First-principles data

According to PBEsol, AlGaYN₃ in Cm, No. 8 (+1.5% [001] uniaxial strain, lateral dimensions fixed) has a theoretical min. direct gap of 2.638 eV. According to PBEsol, NiAuIn2 in P2/m (-1.5% biaxial strain in the (100) plane) has a cell length a of 5.675 angstrom, a b-axis lattice constant of 4.412 angstrom, a cell length c of 9.163 angstrom, a density ρ of 10.54 g/cm³, an average nearest-neighbor distance of 2.639 angstrom and a distance from indium to the closest atom in its first coordination shell of 2.613 angstrom. According to PBE, antifluorite K2O in Fm-3m has an electron band mass of 0.39 m0. According to mBJ, HfBaSi₃O₉ in P6̄c2, No. 188 ((0001)-plane biaxial strain: +1.6%) (remark: doubtful) has a mh* (harmonic average over directions) of 3.506 m0. According to LDA, ordered Sn₀.₅Ge₀.₅Te in R3̄m, No. 166 ((0001)-plane biaxial strain: +3.6%) has an E_strained − E_unstrained of 18.68 meV/atom and an average in-plane stress (σxx + σyy)/2 (tensile > 0) of 2.747 GPa. According to PBE, Zn₂SnTe₃ in P3m1, No. 156 (at 2 GPa) has a volume per atom of 32.3 Å³ per atom. At the LDA level, VTi₂WS₈ in Cmm2, No. 35 shows a density of states within about 0.4 eV of the Fermi energy of 0.575 states/eV per atom. According to PBEsol, alpha-boron suboxide (+1.6% [11̄00] uniaxial strain, lateral dimensions fixed) has an E_strained − E_unstrained of 3.270 meV/atom and a tension-positive uniaxial stress of 9.242 GPa. According to PET-OMAD-S (machine-learned potential), Sn₃Au in Fm3̄m, No. 225 has a stiffness matrix element C11 of 55.71 GPa, a stiffness matrix element C12 of 70.19 GPa and a stiffness matrix element C44 of -6.07 GPa. At the SCAN level, rock-salt titanium mononitride shows a volume per atom of 9.5 Å³ per atom. Experimentally, it has a volume of 9.51 Å³/atom (diffraction). At the PET-OMat-S (machine-learned potential) level, Zn₂CdS₃ in I4̄m2, No. 119 ((001)-plane biaxial strain: -2%) shows a volume per atom of 21.7 Å³ per atom. At the PBEsol level, cubic BaSnO3 in Pm-3m shows a volume per atom of 14.0 Å³ per atom. In the lab, BaSnO3 (Pm-3m) shows a volume of 13.87 Å³/atom (diffraction). According to GFN1-xTB (tight binding), wurtzite indium(III) arsenide in P6₃mc, No. 186 has a shear modulus (VRH average) of 14.84 GPa, a Young's modulus E in the Hill approximation of 40.72 GPa, a stiffness matrix element C11 of 73.76 GPa, a stiffness matrix element C12 of 44.14 GPa, a stiffness matrix element C13 of 37.93 GPa and a stiffness matrix element C33 of 90.86 GPa. Experimentally, InAs (F-43m) has a shear modulus of 29.5 GPa (isotropic average of measured elastic constants) and a Young's modulus of 74 GPa. According to r2SCAN, a sheet of ordered Hf₀.₇₅Zr₀.₂₅Se₂ (in-plane strain: +0.75%, biaxial) has an ionization potential of 6.04 eV. At the PBE+U level, GaFeZn₄O₇ in P6₃/mmc, No. 194 shows a maximum site-projected spin moment of 4.320 μ_B. According to HSE06@PBE, GaBiO₃ in R3c, No. 161 has a theoretical band-gap energy of 4.29 eV.